Calculated properties

| Compound | Space group | System | measured | Functional | Cell volume per atom [Å3/atom] |
|---|---|---|---|---|---|
| ordered In0.5Ga1.5O3 | Cm | (010)-plane biaxial strain: +4.5% | - | MACE-MPA-0 (machine-learned potential) | 13 |
| ordered W0.5Mo0.5N | P-3m1 | uniaxial strain ∥ [1-100]: -3% | - | PET-OMat-S (machine-learned potential) | 10 |
| iridium | - | - | volume = 14.15 Å³/atom (diffraction) | PBEsol | 14 |
| ZrNb2N3 | C2/m | - | - | r2SCAN | 11 |
| rutile tin dioxide | P42/mnm | initially in the rutile phase | volume = 11.92 Å³/atom (diffraction) | PET-MAD-S 1.6 (machine-learned potential) | 12 |
| B6 Nb5 | Cmmm | - | - | r2SCAN | 11 |
| Mo1 Pt1 Te4 | P2/m | - | - | rev-vdW-DF2 | 26 |
| copper | - | - | volume = 11.49 Å³/atom (180 K, diffraction) | PW91 | 12 |
| Bi1 Sb1 Te3 | R3m | - | - | LDA | 32 |
| As2 Ga3 In1 Sb2 | Pm | (001)-plane biaxial strain: -3% | - | PBEsol | 26 |
| arsenic trichloride | P212121 | uniaxial strain ∥ [001]: -1% | - | r2SCAN+D3(BJ) | 27 |
| Ga4 S1 Se2 Te1 | P3m1 | (0001)-plane biaxial strain: -3.6% | - | PBE+D3(BJ) | 24 |